DFT (PBEsol) run on 2H-SiC in P63mc, +1.6% biaxial strain in the (11-20) plane finished: bulk modulus = 200 GPa [experimental value: unstrained SiC (phase not stated): bulk modulus = 224 GPa]
DFT (PBEsol) run on AlBN2 in No. 160 finished: bulk modulus = 253 GPa
PET-OMAD-S (machine-learned potential) run on Heusler LiIrGa2, 6 GPa finished: bulk modulus = 156 GPa
DFT (PBEsol) run on rock-salt lead selenide finished: bulk modulus = 54 GPa [experimental value: bulk modulus = 54.1 GPa]
DFT-LDA run on α-CsCl in Pm-3m finished: bulk modulus = 25 GPa [experimental value: bulk modulus = 17.4 GPa (shock wave)]
PET-MAD-S 1.6 (machine-learned potential) run on LuLi in No. 221, constrained to the LuAu lattice finished: bulk modulus = 83 GPa
EAM (force field) run on Au2CuAl in No. 119 (remark: doubtful: it relaxed to a cell whose proportions differ from the given one's by over 8%) finished: bulk modulus = 131 GPa
DFT (PBEsol) run on TaSiAs in No. 129 finished: bulk modulus = 175 GPa
DFT (PBEsol) run on ordered RbI0.75Br0.25 in No. 221 finished: bulk modulus = 12 GPa
DFT (PBEsol) run on TiPtAl2 in No. 156 finished: bulk modulus = 134 GPa
PET-OMAD-S (machine-learned potential) run on TiIr3 in No. 139 finished: bulk modulus = 299 GPa
DFT (PBEsol) run on zirconium silicate in No. 141, 5 GPa finished: bulk modulus = 245 GPa [experimental value: ZrSiO4 (zircon, I41/amd) at ambient pressure: bulk modulus = 227 GPa]
PBE+D3(BJ) run on 2H-tin disulfide in No. 164, uniaxial strain ∥ [1-100]: -0.75% finished: bulk modulus = 37 GPa [experimental value: SnS2 (berndtite, P-3m1): bulk modulus = 29 GPa (single crystal, isothermal, linear P-V fit to 5 GPa, static compression)]
DFT-LDA run on fluorite-type NbH2 in Fm-3m finished: bulk modulus = 200 GPa
PET-OMAD-S (machine-learned potential) run on Hf2TiC2N in No. 164 finished: bulk modulus = 241 GPa
PET-OMat-S (machine-learned potential) run on TiMoN2 in No. 194 finished: bulk modulus = 304 GPa